Q: What does SCAN give for AlV$_4$S$_8$ [F$\bar{4}$3m]?
A: The spin moment of V is 1.14 μB.

Q: What does revTPSS give for perovskite sodium manganese trifluoride?
A: The bulk modulus is 60 GPa.

Task: estimate the HSE06+D3 result for fluorite-type AuIn$_2$.
Answer: elastic constant C33 115 GPa, elastic constant C44 30.8 GPa and elastic constant C66 30.8 GPa

Q: What does HSEsol give for Cr$_2$SiO$_4$ (chromium(II) orthosilicate) [Fddd]?
A: The spin moment of Cr is 2.97 μB.

Q: What does LAK give for ZrW$_2$O$_8$ (zirconium tungstate) [P2$_1$3]?
A: The lattice constant a is 9.240 Å.
As measured, it has a = 9.155 Å (diffraction).

Q: What does HSE06+D3 give for Os$_2$Si$_3$ (osmium sesquisilicide) [Pbcn]?
A: The volume is 13.4 Å³/atom.
Experimentally, it has a volume of 13.74 Å³/atom (diffraction).

Task: estimate the r2SCAN meta-GGA result for 2H-tungsten diselenide [P6$_3$/mmc] (remark: without LO-TO splitting).
Answer: highest zone-center phonon 308 cm-1
Experiment gives it a highest zone-centre phonon of 310 cm⁻¹ (resonant Raman scattering).

Task: estimate the AM05 result for CeCoIn$_5$ [P4/mmm].
Answer: elastic constant C33 142 GPa, elastic constant C44 43.6 GPa and elastic constant C66 51.5 GPa

Task: estimate the BLYP result for Sr2Bi2O5 [Pnma].
Answer: volume 21.0 Å³/atom

Q: What does HSE06+D3 give for monoclinic Cu$_6$Sn$_5$?
A: The elastic constant C33 is 172 GPa, the elastic constant C44 is 48.9 GPa and the elastic constant C66 is 57.6 GPa.

Q: What does HSE06 hybrid DFT give for CoP$_2$ (cobalt diphosphide) [P2$_1$/c] (on the r2SCAN structure)?
A: The calculated band gap is 0.77 eV.
Experiment gives CoP2 (P21/c) a band gap of 0.34 eV (powder, temperature dependence of resistivity).

Q: What does r2SCAN0 give for EuAuSb [P6$_3$/mmc]?
A: The Debye temperature is 213 K.